DFT results

We ran LDA on a (1 1 0) slab of gallium aluminum nitride Ga2AlN3 [C2221, No. 20] (film thickness 12.7 Å) and found that its calculated band gap is 0.21 eV. Measurements on Ga2AlN3 (alloy, P63mc) find a band gap of 4.09 eV (film, photoluminescence peak).